{"formula": "Ga2AlAs3", "sg": "Cm, no. 8", "xc": "PBE+D3(BJ)", "computed band gap [eV]": 0.74}
{"formula": "Cu3S2Se", "sg": "P-6m2", "case": "-1.5% biaxial strain in the (0001) plane", "xc": "GGA-PBEsol", "volume [Å³/atom]": 16.9}
{"formula": "ordered GeS0.2Te0.8", "sg": "I4/mmm, no. 139", "case": "P = 2 GPa", "xc": "PET-OMat-S (machine-learned potential)", "volume [Å³/atom]": 24.9}
{"formula": "Ti2Pt3S2Se8", "sg": "P-3m1, no. 164", "xc": "DFT-LDA", "remark": "doubtful: it includes the strain energy of another functional's geometry", "formation energy [eV/atom]": -0.73}
{"formula": "W2CoNi", "sg": "Pmmm, no. 47", "xc": "GGA-PBEsol", "volume [Å³/atom]": 12.8}
{"formula": "B1 titanium carbide", "xc": "DFT-LDA", "remark": "without LO-TO splitting", "highest zone-center phonon [cm-1]": 552}
{"formula": "LaZrC4", "sg": "C2/m, no. 12", "xc": "GGA-PBE", "volume [Å³/atom]": 13.8}
{"formula": "B2 nickel monoaluminide", "case": "lattice fixed to that of IrAl", "xc": "MACE-MPA-0 (machine-learned potential)", "shear modulus (Hill average) [GPa]": 37.90, "Young's modulus (Hill average) [GPa]": 98.30, "elastic constant C11 [GPa]": 102.7, "elastic constant C12 [GPa]": 69.59, "elastic constant C44 [GPa]": 65.34, "Poisson's ratio (Hill average)": 0.297, "measured": "unstrained NiAl (B2, Pm-3m): shear modulus = 71.5 GPa (298 K), C44 = 112 GPa (single crystal, 298 K); unstrained NiAl (Pm-3m): Young's modulus = 188 GPa (polycrystal, 298 K), C11 = 212 GPa, C12 = 137 GPa, Poisson's ratio = 0.313 (298 K)"}
{"formula": "In4BAlAs5P", "sg": "Cm", "xc": "PET-OMat-S (machine-learned potential)", "bulk modulus [GPa]": 58}
{"formula": "Al4SeS3", "sg": "Pm", "xc": "GGA-PBEsol", "lowest optical phonon at the zone centre (negative if imaginary) [cm⁻¹]": 64.99}
{"formula": "Mg2CdZn3O6", "sg": "Cm, no. 8", "case": "(001) in-plane biaxial strain of -0.5%", "xc": "MACE-MPA-0 (machine-learned potential)", "volume [Å³/atom]": 13.0}
{"formula": "SnSe2 (tin diselenide)", "case": "nanosheet", "xc": "GGA-PBEsol", "lowest optical phonon at the zone centre (negative if imaginary) [cm⁻¹]": 108.9}
{"formula": "ordered Mg0.75Zn0.25S", "sg": "Cmmm, no. 65", "case": "P = 6 GPa", "xc": "GGA-PBE", "remark": "doubtful: it includes the strain energy of another functional's geometry", "enthalpy relative to the R-3m structure [meV/atom]": 2.50}
{"formula": "SnSi3CGe3", "sg": "R3m, no. 160", "xc": "PET-OMat-S (machine-learned potential)", "shear modulus (Hill average) [GPa]": 45.81, "Young's modulus (Hill average) [GPa]": 115.0, "elastic constant C11 [GPa]": 152.4, "elastic constant C12 [GPa]": 50.12, "elastic constant C13 [GPa]": 35.65, "elastic constant C33 [GPa]": 156.9}
{"formula": "CuIn", "sg": "Imma, no. 74", "xc": "revTPSS", "remark": "doubtful: it includes the strain energy of another functional's geometry", "formation energy [eV/atom]": 0.11}
{"formula": "ZnSiO3 (zinc metasilicate)", "sg": "R32, no. 155", "xc": "DFT-LDA", "computed band gap [eV]": 3.44}